EAM (force field) gives rhombohedral AuAg4 in R-3m (remark: without LO-TO splitting) an ω_max(Γ) of 164 cm⁻¹. Experiment gives unstrained C (diamond, Fd-3m) a highest zone-centre phonon of 1332 cm⁻¹ (single crystal, Raman). MACE-MPA-0 (machine-learned potential) gives cubic diamond (C) (uniaxial [001] strain of -3%, laterally clamped) (remark: without LO-TO splitting) an ω_max(Γ) of 1225 cm⁻¹. Experimentally, Li2O (Fm-3m) has a highest zone-centre phonon of 520 cm⁻¹ (antifluorite, powder, Raman spectroscopy). MACE-MPA-0 (machine-learned potential) gives alpha-Li2O (remark: without LO-TO splitting) an ω_max(Γ) of 445 cm⁻¹. PET-MAD-S 1.6 (machine-learned potential) gives rhombohedral La2Ag4ZnGa in R-3m (remark: without LO-TO splitting) an ω_max(Γ) of 146 cm⁻¹. PET-OMAD-S (machine-learned potential) gives Pb3SSeTe in Cm (remark: without LO-TO splitting) an ω_max(Γ) of 167 cm⁻¹. PET-OMat-S (machine-learned potential) gives rhombohedral Li4PCl in R-3m (remark: without LO-TO splitting) an ω_max(Γ) of 474 cm⁻¹. DFT (PBE) gives trigonal BeZnO2 in P3m1 (uniaxial [1-100] strain of -1.5%, laterally clamped) (remark: without LO-TO splitting) an ω_max(Γ) of 831 cm⁻¹. MACE-MPA-0 (machine-learned potential) predicts that tetragonal TaTi2W4Al in P4/mmm (remark: without LO-TO splitting) has an ω_max(Γ) of 289 cm⁻¹.